Computed values

Compound  Space group  Case  Method  Result  experiment
ScZr4Fe5In5  R3m  -  GGA-PBE  average volume per atom 20.5 Å³/atom  -
AlB<sub>3</sub>N<sub>4</sub>  C2/m, #12  -  PBE0@PBE  computed VBM–CBM gap 4.79 eV  -
WSSe  -  nanosheet, -1.5% biaxial strain in its plane  HSE  computed E<sub>g</sub> (direct) 2.601 eV  -
ZrNbC  P2/m, #10  -  DFT-LDA  E<sub>f</sub> -0.57 eV per atom  -
TiTa<sub>4</sub>NbC<sub>6</sub>  Cm, #8  -  PET-OMAD-S (machine-learned potential)  lowest optical phonon frequency at Γ (imaginary shown as negative) 100.2 cm-1  -
zinc-blende silicon carbide  -  -1% biaxial strain in the (001) plane  PW91  computed E<sub>g</sub> (direct) 4.553 eV  unstrained SiC (cubic, F-43m): smallest direct gap 6.0 eV (300 K)
TiCo<sub>6</sub>Ge<sub>3</sub>Si<sub>3</sub>  P-6m2, #187  at 6 GPa  r²SCAN  lattice parameter a 4.839 Å; cell parameter along the c axis 7.513 Å; D<sub>calc</sub> 7.669 g/cc; average nearest-neighbor distance 2.357 Å; average distance from the Ti site to its 20 nearest neighbors 2.940 Å  -
Au<sub>8</sub>O<sub>3</sub>S  P-42m, #111  -1.6% biaxial strain in the (001) plane  GGA-PBEsol  perpendicular strain ε<sub>⊥</sub> along the (001) normal 2.955 %  -
ordered In<sub>0.8</sub>Ga<sub>0.2</sub>Bi  R3m, #160  -  PET-MAD-S 1.6 (machine-learned potential)  E<sub>f</sub> -0.07 eV per atom  -
CuPt-ordered InGaAs2  R3m  +3.6% biaxial strain in the (0001) plane  GGA-PBE  average volume per atom 28.5 Å³/atom  -
KO<sub>3</sub>Br  R3m, #160  -1% biaxial strain in the (0001) plane  GGA-PBE  average volume per atom 18.4 Å³/atom  unstrained KO3Br (R3m): volume 16.95 Å³/atom (diffraction)
CaMgPt<sub>6</sub>O<sub>8</sub>  Pm-3, #200  -  LDA (VWN)  near-Fermi-level density of states (DOS, window half-width ≈ 0.4 eV) 0.217 states/eV per atom  -
CSiO<sub>4</sub>  P-6m2, #187  -  r2SCAN+D3(BJ)  average volume per atom 13.2 Å³/atom  -
MgZnO2  Pmc21  -1.6% uniaxial strain along [100]  GGA-PBEsol  electron band mass 0.27 m₀  -
HgSnSTe  P4/mmm  -  MACE-MPA-0 (machine-learned potential)  lowest optical phonon frequency at Γ (imaginary shown as negative) -123.7 cm-1  -
Ga<sub>2</sub>AlAs<sub>3</sub>  I-4m2, #119  -  r²SCAN  lattice parameter a 4.012 Å; cell parameter along the c axis 16.99 Å; D<sub>calc</sub> 4.748 g/cc; average nearest-neighbor distance 2.454 Å  -